Computed values

[r2SCAN+rVV10] orthorhombic Mg₄BAsSe₄ (Cmc2₁, orthorhombic), ISPIN = 1: theoretical band gap = 1.1 eV
[r2SCAN+rVV10] BaTi(BO3)2 (P-31c): magnetic moment = 0.0 μB per atom
[r2SCAN meta-GGA] triclinic WAg₂CaS₄ (P1̄, triclinic): energy above competing phases = 40 meV/atom
[HSE06 hybrid DFT] triclinic CdI₂Cl₃ (P1̄, triclinic): theoretical band gap = 1.8 eV
[r2SCAN+U] CaCuO2 (C2): largest atomic moment = 0.59 μB, magnetisation = 0.00 T; vs lab value: CaCuO2 (P4/mmm): ordered moment = 0.51 μB (for Cu)
[r2SCAN+U] MnRhZrO5 (P21/c): formation energy = -2.3 eV per atom
[r2SCAN+U+rVV10] delafossite CuFeO2 (R-3m): bulk modulus = 163 GPa; vs lab value: bulk modulus = 156 GPa (3-layer polytype, powder, high-pressure XRD to 10 GPa)
[r2SCAN+U] CrMoO4 (Cmmm): shear modulus = 122 GPa, Young's modulus = 312 GPa
[r2SCAN meta-GGA] orthorhombic MoZr₂N₃ (Cmcm, orthorhombic): density = 7.87 g/cm³, energy above competing phases = 97 meV/atom, states at Fermi level = 0.32 per eV per atom
[r2SCAN+U] hexagonal barium cuprate (P6/mmm, hexagonal): largest atomic moment = 0.54 μB, magnetisation = 0.05 T, lead of parallel spins over the best other order = -97 meV per magnetic atom
[r2SCAN+DMFT at 600 K with a fixed double counting] tetragonal Mn₃Cr₂H₅ (I4/mmm, tetragonal), double counting: fixed, bands: r2scan, kelvin: 600: magnetic ions' share of the states at the poorer edge of the gap by DMFT, taken as 0 if there is no gap or a wide band sets it = 0.00 %
[r2SCAN+rVV10] cubic BiNi₂Mg (Fm3̄m, cubic): formation energy = 0.0 eV per atom
[r2SCAN+rVV10] triclinic MoPtMgO₆ (P1̄, triclinic): formation energy = -1.9 eV per atom
[r2SCAN meta-GGA] monoclinic Ga₆CoO (P2₁, monoclinic): magnetic moment = 0.0 μB per atom
[r2SCAN meta-GGA] monoclinic LuLa₃O₆ (P2₁/c, monoclinic): theoretical least direct gap = 4.60 eV
[r2SCAN+rVV10] KGa2SbSe2 (P-4m2): volume = 27 Å³ per atom
[r2SCAN meta-GGA] NiAs-type baria (P6₃/mmc, hexagonal): shear modulus = 30 GPa, Young's modulus = 79 GPa; vs lab value: BaO (cubic, Fm-3m): shear modulus = 36 GPa (single crystal, 298 K, Hill average from single-crystal moduli)
[r2SCAN meta-GGA] monoclinic Mn₃SrS₄ (P2/c, monoclinic): formation energy = -1.4 eV per atom
[r2SCAN+D4] monoclinic La₄SbO₄I (P2/m, monoclinic), (111̄) surface: ionization energy = 3.4 eV
[r2SCAN meta-GGA] tetragonal NbPdAgO₄ (I4/mmm, tetragonal) (remark: the magnetic order is undecided): magnetic moment = 0.0 μB per atom
[r2SCAN meta-GGA] orthorhombic zinc silicon nitride, (110) surface: surface energy = 2.1 J/m²
[r2SCAN+rVV10] Zn2S3 (P21): theoretical least direct gap = 1.99 eV
[r2SCAN+rVV10] monoclinic RuY₂O₅ (P2₁/c, monoclinic): density = 6.00 g/cm³, energy above competing phases = 52 meV/atom, cohesive energy = 6.60 eV/atom
[r2SCAN+rVV10] trigonal SnAlN (P3̄m1, trigonal): magnetic moment = 0.0 μB per atom